Simulation summary

DFT (PBEsol) predicts that VNbCP (P6̄m2) (under biaxial strain of -2.4% in the (101̄0) plane, other dimensions fixed) has a calculated band gap of 0.00 eV.
MACE-MPA-0 (machine-learned potential) gives Fe3Co2Pd (P-3m1) a lowest optical phonon at the zone centre (negative if imaginary) of 126.2 cm⁻¹.
DFT-LDA predicts that V (Im3̄m) has a bulk modulus of 210 GPa. Experiment gives it a bulk modulus of 162 GPa.
PBE+D3(BJ) gives B2 CsH (strained +2.25% in shear between [110] and [001]) a mean electronic relative permittivity of 3.557.
PBE+D3 gives Cd2SeTe (P3m1) (remark: doubtful: it includes the strain energy of another functional's geometry) an energy relative to the Pmc21 structure of 7.59 meV/atom.
DFT (PBE) predicts that VNbC₂ (vanadium niobium carbide) (Imma) has an energy of formation of -0.50 eV per atom.
DFT-LDA gives Ti2NbGe6 (C222) a volume of 15.4 Å³ per atom.
MEAM (force field) predicts that MnFe₂Co intermetallic (R3̄m) (uniaxially strained by +2% along [112̄0], zero transverse strain) has an energy relative to the unstrained cell of 3.604 meV/atom and a uniaxial stress, positive in tension of 4.763 GPa.